At the WC level, CuGaO2 [R3m] shows an average volume per atom of 12.0 Å³/atom. In experiments on CuGaO2 (R-3m), the volume is 11.32 Å³/atom (diffraction).
At the PET-OMAD-S (machine-learned potential) level, InScO$_{2}$Se [P2/m] (under 20 GPa) shows an average volume per atom of 14.1 Å³/atom.
According to PBEsol, NbCrHfN$_{3}$ [Imm2] (under 16 GPa) has an average volume per atom of 9.7 Å³/atom.
According to PBE, LiBiTe2 [R3m] has an average volume per atom of 38.9 Å³/atom.
According to PBEsol+SOC, wurtzite magnesium telluride has an average volume per atom of 33.4 Å³/atom. Experimentally, MgTe (P63mc) has a volume of 32.42 Å³/atom (diffraction).
According to LDA, In$_{3}$Sc$_{3}$YN$_{7}$ [R3m] has an average volume per atom of 11.9 Å³/atom.
According to r2SCAN, Zn$_{2}$La [P6/mmm] has an average volume per atom of 22.8 Å³/atom. In experiments on Zn2La (Imma), the volume is 23.00 Å³/atom (diffraction).
According to PBEsol, defect chalcopyrite zinc indium selenide has an average volume per atom of 27.1 Å³/atom. Experimentally, it has a volume of 26.60 Å³/atom (diffraction).
According to PET-OMat-S (machine-learned potential), Mg$_{2}$Cd$_{2}$S$_{3}$Te [P3m1] has an average volume per atom of 27.0 Å³/atom.
At the PET-MAD-S 1.6 (machine-learned potential) level, Au3InSn4 [P-3m1] (-0.75% biaxial strain in the (11-20) plane) shows an average volume per atom of 24.4 Å³/atom.
At the PBEsol level, SnCd$_{2}$GeAs$_{4}$ [Aem2] shows an average volume per atom of 26.7 Å³/atom.
At the r2SCAN level, RuZrN$_{2}$ [P$\bar{3}$m1] shows an average volume per atom of 11.2 Å³/atom.
At the PBEsol level, RbAu3Se2 [P-3m1] (+1.2% biaxial strain in the (0001) plane) shows an average volume per atom of 28.1 Å³/atom. Measurements on unstrained RbAu3Se2 (P-3m1) find a volume of 28.17 Å³/atom (diffraction).
According to MACE-MPA-0 (machine-learned potential), ScPb2NbO6 [Amm2] (-1% biaxial strain in the (001) plane) has an average volume per atom of 14.4 Å³/atom.
According to MACE-MPA-0 (machine-learned potential), MgCuSn2H6 [Amm2] has an average volume per atom of 14.1 Å³/atom.
At the LDA level, potassium chlorostannate [Fm$\bar{3}$m] (+1.2% strain applied along the [110] axis) shows an average volume per atom of 24.9 Å³/atom. When unstrained K2SnCl6 (Fm-3m) is measured, the volume is 27.64 Å³/atom (diffraction).